* tetragonal Sr2Mn2ZnSn3 in #107: PBEsol density 5.699 g cm⁻³, mean NN distance 2.835 angstrom, unit-cell edge length a 4.221 angstrom, lattice parameter c 23.11 angstrom, average distance from the Sn site to its first coordination shell 3.150 angstrom
* In2S in Pn-3m: PBEsol density 3.490 g cm⁻³, mean NN distance 2.724 angstrom, unit-cell edge length a 6.292 angstrom, average of the 2 shortest interatomic distances from the In site 2.724 angstrom; vs experiment: In2S (phase not stated): density = 5.87 g/cm³
* PtZnO2 in P4/nmm: rev-vdW-DF2 density 9.811 g cm⁻³, mean NN distance 2.061 angstrom, unit-cell edge length a 4.001 angstrom, lattice parameter c 6.185 angstrom, average of the 4 shortest interatomic distances from the Pt site 2.049 angstrom
* tetragonal Sn2CGe in #115: r²SCAN density 6.109 g cm⁻³, mean NN distance 2.363 angstrom, unit-cell edge length a 3.932 angstrom, lattice parameter c 5.664 angstrom, average of the 2 shortest interatomic distances from the Sn site 2.296 angstrom
* rhombohedral ordered AlAs0.2Sb0.8 in #160: PBEsol density 4.129 g cm⁻³, mean NN distance 2.605 angstrom, unit-cell edge length a 4.295 angstrom, lattice parameter c 52.63 angstrom, average of the 4 shortest interatomic distances from the Al site 2.632 angstrom
* rock-salt TiN in #225, under biaxial strain of +2% in the (001) plane: PBE density 5.183 g cm⁻³, mean NN distance 2.109 angstrom, shortest N–X distance (X in the first shell) 2.109 angstrom, longest N–neighbour distance in the first coordination sphere 2.168 angstrom, perpendicular strain ε⊥ along the (001) normal -0.795 %; vs experiment: unstrained TiN (cubic, Fm-3m): density = 5.39 g/cm³ (298 K, from lattice constants)
* PbSi2CGe2 in P3m1: PBE density 6.076 g cm⁻³, mean NN distance 2.289 angstrom, unit-cell edge length a 3.226 angstrom, lattice parameter c 12.76 angstrom, average distance from the Pb site to its first coordination shell 2.589 angstrom
* cubic Ag in #229: PBEsol density 10.70 g cm⁻³, mean NN distance 2.791 angstrom, unit-cell edge length a 3.223 angstrom, average of the 8 shortest interatomic distances from the Ag site 2.791 angstrom; vs experiment: Ag (phase not stated): density = 10.5 g/cm³ (293 K, cubic)
* TaSSe in P-6m2: PBE+D3(BJ) density 8.026 g cm⁻³, mean NN distance 2.533 angstrom, unit-cell edge length a 3.361 angstrom, lattice parameter c 12.35 angstrom, average of the 6 shortest interatomic distances from the Ta site 2.533 angstrom
* Hf2ZrVN4 in Pmm2: PBE (remark: doubtful) density 10.27 g cm⁻³, mean NN distance 2.195 angstrom, unit-cell edge length a 3.173 angstrom, b-axis lattice constant 4.475 angstrom, lattice parameter c 6.322 angstrom, average of the 6 shortest interatomic distances from the V site 2.240 angstrom
* orthorhombic SbBN2 in #59: rev-vdW-DF2 density 5.692 g cm⁻³, mean NN distance 1.637 angstrom, unit-cell edge length a 2.712 angstrom, b-axis lattice constant 4.784 angstrom, lattice parameter c 7.221 angstrom, average of the 3 shortest interatomic distances from the Sb site 2.308 angstrom
* Ni3Ag3Bi2 in Pm: PBEsol density 11.23 g cm⁻³, mean NN distance 2.613 angstrom, unit-cell edge length a 5.573 angstrom, b-axis lattice constant 4.200 angstrom, lattice parameter c 5.813 angstrom, conventional unit cell angle β 94.12 degrees
* orthorhombic FeB in #63: PBEsol density 7.061 g cm⁻³, mean NN distance 1.967 angstrom, unit-cell edge length a 2.861 angstrom, b-axis lattice constant 7.430 angstrom, lattice parameter c 2.950 angstrom, average of the 7 shortest interatomic distances from the Fe site 2.126 angstrom; vs experiment: a = 2.951, b = 7.564, c = 2.953 Å (powder, X-ray diffraction, on the paper's own axes); FeB (Pnma): density = 6.75 g/cm³
* tetragonal ordered TlBr0.5I0.5 in #123: PBE density 7.047 g cm⁻³, mean NN distance 3.582 angstrom, unit-cell edge length a 4.175 angstrom, lattice parameter c 8.320 angstrom, average of the 14 shortest interatomic distances from the Tl site 3.852 angstrom
* orthorhombic LiLaGeP2 in #47: PBE density 4.751 g cm⁻³, mean NN distance 2.634 angstrom, unit-cell edge length a 3.998 angstrom, b-axis lattice constant 4.090 angstrom, lattice parameter c 5.995 angstrom, average of the 8 shortest interatomic distances from the Ge site 2.789 angstrom
* cubic Ba2ZrSnO6 in #225: PBEsol density 6.742 g cm⁻³, mean NN distance 2.244 angstrom, unit-cell edge length a 8.301 angstrom, average of the 6 shortest interatomic distances from the Sn site 2.070 angstrom